{"formula": "TiMgGeO5", "sg": "Amm2, orthorhombic", "case": "(010) plane strained biaxially by -1.2%", "xc": "rigid-ion Morse (force field)", "energy relative to the unstrained cell [meV/atom]": 2.220, "mean in-plane stress, positive in tension [GPa]": -2.682}
{"formula": "SnCd2SiO6", "sg": "R3, rhombohedral", "case": "(10-10) plane strained biaxially by -2.4%", "xc": "HSE06@PBE", "theoretical smallest direct gap [eV]": 3.452}
{"formula": "vacancy-ordered double perovskite Cs2PbCl6", "sg": "Fm-3m", "xc": "HSE06@PBE", "theoretical band gap [eV]": 2.55}
{"formula": "Mo3W2", "sg": "C2/m, monoclinic", "case": "uniaxial strain ε = -1% along [001]", "xc": "DFT-PBE", "theoretical band gap [eV]": 0.00}
{"formula": "AlB5N6", "sg": "P3m1", "case": "-1% uniaxial strain along [1-100]", "xc": "HSE06@PBE", "theoretical band gap [eV]": 4.58}
{"formula": "GaInAs2", "sg": "P-4m2, tetragonal", "case": "lattice parameters set to InGaSb2 values", "xc": "DFT-HSE06", "theoretical band gap [eV]": 0.00, "expt.": "Ga0.5In0.5As (alloy, F-43m): band gap = 0.72 eV (polycrystal, 300 K, direct, n = 5e16 to 2.5e18 cm-3, photoconductivity)"}
{"formula": "Fe2SbO5", "sg": "I41/amd", "xc": "CHGNet 0.3.0 (machine-learned potential)", "lowest optical phonon at the zone centre (negative if imaginary) [cm⁻¹]": -410.0}
{"formula": "GaSe", "sg": "Fm-3m, cubic", "xc": "PBE+D3(BJ)", "energy of formation [eV/atom]": -0.41, "expt.": "GaSe (phase not stated): formation enthalpy = -35 kcal/mol (298 K, combustion calorimetry)"}
{"formula": "L12 FePt3", "sg": "Pm-3m, cubic", "xc": "DFT-PBEsol", "remark": "not the ground state", "bulk modulus [GPa]": 260}
{"formula": "cubic TiPbO3", "sg": "Pm-3m, cubic", "xc": "DFT-HSE06", "theoretical band gap [eV]": 2.75}
{"formula": "ZnGaInO4", "sg": "R3m, rhombohedral", "case": "(0001) plane strained biaxially by +2%", "xc": "DFT-PBE", "theoretical band gap [eV]": 1.29, "expt.": "unstrained ZnGaInO4 (R-3m): band gap = 3.27 eV (powder, optical gap)"}
{"formula": "Ru3TiO8", "sg": "P2/m, monoclinic", "case": "(001) plane strained biaxially by -3%", "xc": "DFT-PBEsol", "lattice constant a [Å]": 4.389, "lattice constant b [Å]": 2.960, "lattice constant c [Å]": 9.393, "density [g/cm³]": 6.519, "mean distance to the nearest neighbour [Å]": 1.932, "shortest distance from O to its first shell of neighbours [Å]": 1.913}
{"formula": "tetragonal BaTiO3", "sg": "P4mm", "case": "+1% biaxial strain in the (100) plane", "xc": "rigid-ion Morse (force field)", "remark": "doubtful", "energy relative to the unstrained cell [meV/atom]": 1.616, "mean in-plane stress, positive in tension [GPa]": 1.985}
{"formula": "SiGe5N8", "sg": "Pm", "case": "-3% biaxial strain in the (010) plane", "xc": "HSE06@PBE", "theoretical band gap [eV]": 4.36}
{"formula": "Zr2SrBaO6", "sg": "Fm-3m, cubic", "xc": "WC", "energy of formation [eV/atom]": -3.49}
{"formula": "wurtzite SiC", "case": "(10-10) plane strained biaxially by -1.5%", "xc": "GFN1-xTB (tight binding)", "energy relative to the unstrained cell [meV/atom]": 7.506, "mean in-plane stress, positive in tension [GPa]": -7.187}
{"formula": "NbScPb2O6", "sg": "P4/mmm, tetragonal", "xc": "SevenNet-0 (machine-learned potential)", "volume [Å³/atom]": 13.9}
{"formula": "PtNiGeSi", "sg": "Pm", "case": "+1% biaxial strain in the (010) plane", "xc": "PET-OMat-S (machine-learned potential)", "volume [Å³/atom]": 14.6}
{"formula": "MoIn2O6", "sg": "P-31m, trigonal", "xc": "DFT-PBEsol", "bulk modulus [GPa]": 196}
{"formula": "ReMoS2Se2", "sg": "P-6m2, hexagonal", "xc": "PBE+D3(BJ)", "net moment [μB/atom]": 0.07}
{"formula": "rock-salt ZrN", "case": "uniaxial strain ε = +0.75% along [001]", "xc": "DFT-PBEsol", "density [g/cm³]": 7.361, "mean distance to the nearest neighbour [Å]": 2.275, "shortest distance from N to its first shell of neighbours [Å]": 2.275, "longest distance from N to its first shell of neighbours [Å]": 2.294, "mean transverse strain [%]": -0.123, "expt.": "unstrained ZrN (fcc, Fm-3m): density = 7.32 g/cm³"}
{"formula": "MoWS4", "case": "isolated sheet, biaxially strained in plane by +1%", "xc": "DFT-PBE", "remark": "without LO-TO splitting", "top optical phonon [cm-1]": 442}
{"formula": "Zr4CN3", "sg": "Cmmm", "case": "+1.5% biaxial strain in the (001) plane", "xc": "DFT-PBE", "volume [Å³/atom]": 12.6}
{"formula": "SnZrSr2O6", "sg": "I4/m, tetragonal", "case": "+1.5% (001) biaxial strain, out-of-plane dimension fixed", "xc": "DFT-PBEsol", "theoretical band gap [eV]": 3.86}
{"formula": "Hg2Sr", "sg": "P6/mmm, hexagonal", "xc": "DFT-r2SCAN", "energy of formation [eV/atom]": -0.56}
{"formula": "InCuB2C2", "sg": "P-3m1, trigonal", "xc": "DFT-PBE", "density of states within about 0.2 eV of the Fermi level [states/eV per atom]": 0.184}
{"formula": "α′-Ag3In", "sg": "Pm-3m", "case": "+1.6% biaxial strain in the (111) plane", "xc": "DFT-PBE", "density of states within about 0.2 eV of the Fermi level [states/eV per atom]": 0.318, "mean Fermi velocity [10⁵ m/s]": 11.70, "mean in-plane stress, positive in tension [GPa]": 1.221}
{"formula": "Cd4GeSiO8", "sg": "I-4, tetragonal", "xc": "DFT-HSE06", "theoretical band gap [eV]": 2.92}
{"formula": "TiSnS4", "sg": "P3m1, trigonal", "xc": "DFT (LDA)", "volume [Å³/atom]": 20.0}
{"formula": "Cd3PSb", "sg": "Cmme, orthorhombic", "case": "lattice parameters set to Cd3PAs values", "xc": "DFT-r2SCAN", "remark": "doubtful", "density of states within about 0.2 eV of the Fermi level [states/eV per atom]": 0.161}
{"formula": "TaScO4", "sg": "Cmmm, orthorhombic", "xc": "MACE-MPA-0 (machine-learned potential)", "shear modulus (Hill average) [GPa]": 89.82, "Young's modulus (Hill average) [GPa]": 232.3}
{"formula": "rock-salt BaS", "sg": "Fm-3m", "case": "+2% uniaxial strain along [110], other dimensions held", "xc": "PW91", "lowest optical phonon at the zone centre (negative if imaginary) [cm⁻¹]": 126.7}